Calculated properties

When an ultrathin sheet of monoclinic Hf₂ZrSe₃Te₃ [Cm, #8] (2-layer) is calculated with PBE+D3(BJ), the work function is 4.92 eV.
We ran GGA-PBEsol on a (111) slab of L12 Mg₃Sn (5.1 Å thick film) and found that its work function is 3.78 eV.
We ran LDA on a (110) slab of orthorhombic IrNiSi₂ [Pmm2, #25] (6.7 Å thick film) and found that its work function is 4.99 eV.
We ran GGA-PBEsol on a sheet of Ti2VSnS4Se4 and found that its work function is 5.59 eV.
We ran GGA-PBEsol on a (110) slab of tetragonal Fe₂CoAl [P4/mmm, #123] (3.8 Å thick film) and found that its work function is 4.63 eV.
When a thin film exposing the (110) face of RuAl (about 8 Å thick, with titanium in place of the outermost aluminum) is calculated with GGA-PBE, the work function is 4.74 eV.
We ran GGA-PBE on a (001) slab of orthorhombic Sc₂AlN₃ [Immm, #71] (4.6 Å thick film) and found that its work function is 3.24 eV.
When a (112̄0) slab of rhombohedral CoAuSi₄ [R3̄m, #166] (7.8 Å thick film) is calculated with GGA-PBEsol, the work function is 4.84 eV.
We ran GGA-PBEsol on a (110) slab of tetragonal Hf₃C₂N [I4/mmm, #139] (6.9 Å thick film) and found that its work function is 3.26 eV.
We ran GGA-PBE on a (100) slab of orthorhombic Ti₂Ni₂GeSi [Pmn2₁, #31] (5.5 Å thick film) and found that its work function is 4.21 eV.
We ran PBEsol+D3 on a thin film exposing the (101̄0) face of ZnO (about 8 Å thick, with tellurium in place of the outermost oxygen) and found that its work function is 3.58 eV.
We ran GGA-PBEsol on a (0001) slab of hexagonal MoFe₃ [P6₃/mmc, #194] (6.1 Å thick film) and found that its work function is 5.19 eV.
When a (001) slab of orthorhombic TiAl₂ [Cmcm, #63] (9.4 Å thick film) is calculated with LDA, the work function is 4.37 eV.
We ran GGA-PBE on a (100) slab of tetragonal HfZrC₂ [P4/nmm, #129] (9.8 Å thick film) and found that its work function is 3.38 eV.
We ran optB88-vdW on a (112̄0) slab of rhombohedral AgAl [R3̄m, #166] (10.2 Å thick film) and found that its work function is 4.46 eV.
We ran GGA-PBEsol on the (10-10) surface of TaSiC2 [P63mc] (11.1 Å film) and found that its work function is 4.86 eV.
We ran rev-vdW-DF2 on an ultrathin sheet of orthorhombic CuAlSe₂ [Amm2, #38] (3-layer) and found that its work function is 4.68 eV.
When a (101̄0) slab of trigonal Cu₅Zn [P3̄m1, #164] (6.6 Å thick film) is calculated with GGA-PBEsol, the work function is 4.57 eV.
We ran LDA on a (110) slab of alpha-Ta (9.3 Å thick film) and found that its work function is 5.03 eV. When it is measured, the work function is 4.75 eV (single crystal, (110) face, thermionic emission).
When the (10-10) surface of delafossite PdCoO2 [R-3m] (5.0 Å film) is calculated with r²SCAN, the work function is 5.80 eV. Measurements on PdCoO2 (R-3m) find a work function of 7.8 eV (single crystal, (0001) face, scanning tunnelling microscopy).
When the (11-20) surface of Ga2AlSb3 [P3m1] (6.5 Å film) is calculated with PBEsol+D3(BJ), the work function is 4.60 eV.
When a (100) slab of tetragonal Pt₂Si (3.9 Å thick film) is calculated with GGA-PBEsol, the work function is 5.46 eV. In the lab, Pt2Si (I4/mmm) shows a work function of 5.6 eV (approximate mid-value of reported values).
When a (0001) slab of rhombohedral SnGe [R3̄m, #166] (hydrogen-terminated film, 21.5 Å thick) is calculated with LDA, the work function is 4.60 eV.
We ran GGA-PBEsol on a (0001) slab of rhombohedral Ag [R3̄m, #166] (7.3 Å thick film) (remark: doubtful: the k-mesh, or the interpolation on it, may be too coarse) and found that its work function is 4.75 eV. In the lab, Ag (phase not stated) shows a work function of 4.3 eV (in vacuum).